First-principles data

| compound | space group | case | method | remark | result | measured |
|---|---|---|---|---|---|---|
| TiNiSb | F-43m | - | GGA-PBEsol | - | modulus of elasticity in shear 64 GPa; modulus of elasticity 167 GPa | - |
| Sc2PbS | R3m | - | r²SCAN | - | compression modulus 81 GPa | - |
| (51-2)-oriented Au2 Ba1 Cd3 surface | C2/m, #12 | - | r²SCAN | - | γ_surf 0.58 J m-2 | - |
| Ca3SnTe4 | P4/mmm | - | PBEsol, with HSE06's band energies | - | momentum relaxation time τm for holes 14 fs; c-axis hole mobility (tetragonal, trigonal or hexagonal crystal) 5 cm2/V·s; hole mobility along the highest-mobility axis (full matrix elements) 380 cm2/V·s; magnitude of the Seebeck coefficient at a hole concentration of 10¹⁸ cm⁻³ in that model 370 μV/K; valence-band DOS mass m*_DOS based on HSE06 band energies 0.49 mₑ; basal-plane electron mobility (tetragonal, trigonal or hexagonal crystal) 230 cm2/V·s | - |
| clinopyroxene CaMgSi2O6 | - | - | r²SCAN | - | compression modulus 116 GPa | bulk modulus = 112.4 GPa (single crystal, single-crystal X-ray P-V data to 9.97 GPa) |
| C3 Ta4 | R3m, #160 | - | r²SCAN | - | Drude plasma frequency calculated with r2SCAN 2.00 eV; r2SCAN resistivity of a square wire of width 8 nm at room temperature 100.3 uOhm cm; Ziman resistivity ρe-ph at T = 77 K (r²SCAN) 8.36 uOhm cm; Drude momentum relaxation time at room temperature calculated with r²SCAN 18.9 fs; phonon-limited (1/ρ)(dρ/dT) at room temperature from r2SCAN 0.426 % per K; resistivity anisotropy ρ_max/ρ_min (r2SCAN) 1.45 | - |
| La1 Mo1 O4 | I4_1/a, #88 | - | r²SCAN | the magnetic order is undecided | net spin moment 0.17 μB/atom | - |
| Ag2HgO2 | P43212 | (100) surface | r²SCAN | - | γ_surf 0.61 J m-2 | - |
| Ba1 F7 Ta1 | Pa-3, #205 | - | r2SCAN0 | - | net spin moment 0.00 μB/atom | - |
| CIF3 | Cmce | (111) surface | r2SCAN+rVV10 | - | γ_surf 0.09 J m-2 | - |
| C1 Mg2 | Fm-3m, #225 | - | DD-r2SCANH | - | calculated Eg 1.71 eV | - |
| CaTe | F-43m | (211) surface | r²SCAN | - | γ_surf 0.51 J m-2 | - |